Computed values

We ran r2SCAN+rVV10 on bcc vanadium (-0.75% [111] uniaxial strain) and found that its volume is 13.2 Å³/atom. Experiment gives unstrained V (Im-3m) a volume of 13.88 Å³/atom (diffraction).
We ran r2SCAN+D3(BJ) on Zr3SeTe5 (P3m1) (+1.6% equibiaxial strain in (0001)) and found that its volume is 30.7 Å³/atom.
When Sr3GeO5 (P-43m) is calculated with rigid-ion Morse (force field), the volume is 17.4 Å³/atom.
When strontium gold antimonide (Sr2AuSb) (Amm2) is calculated with r²SCAN, the volume is 32.2 Å³/atom.
We ran PET-OMAD-S (machine-learned potential) on AlZr6Sn intermetallic (P-6m2) and found that its volume is 21.0 Å³/atom.
When marcasite-type ruthenium dinitride (+4.5% [001] uniaxial strain) is calculated with PET-OMAD-S (machine-learned potential), the volume is 9.0 Å³/atom.
We ran r²SCAN on WNi intermetallic (Cmcm) and found that its volume is 13.0 Å³/atom.
When magnesium zinc selenide (MgZn4Se5) (I-4m2) is calculated with GGA-PBEsol, the volume is 23.1 Å³/atom.